Computed values

[MACE-MPA-0 (machine-learned potential)] Pb3ZrSn2O9 [P4/mmm]: V/N = 14.3 Å^3/atom
[GGA-PBEsol] NiAs-type cobalt monoantimonide: V/N = 16.2 Å^3/atom [experimental value: volume = 16.79 Å³/atom (diffraction)]
[GGA-PBEsol] trigonal Au₃Cu₅Sb₈ [P3̄m1, no. 164], -1% biaxial strain in the (0001) plane: V/N = 20.2 Å^3/atom
[GGA-PBE] monoclinic lutetium monosilicate [P2₁/c, no. 14]: V/N = 12.4 Å^3/atom [experimental value: volume = 12.04 Å³/atom (diffraction)]
[PET-OMat-S (machine-learned potential)] hexagonal titanium monoaluminide [P6̄m2, no. 187]: V/N = 16.6 Å^3/atom
[GGA-PBEsol] orthorhombic Fe₂PtNi [Pmm2, no. 25], -0.5% biaxial strain in the (010) plane: V/N = 12.1 Å^3/atom
[GGA-PBEsol] orthorhombic Pd₅Al₃ [Pbam, no. 55], +3% biaxial strain in the (010) plane: V/N = 14.5 Å^3/atom
[GGA-PBE] tetragonal Tm₅Ni₂Bi [I4/mcm, no. 140]: V/N = 24.0 Å^3/atom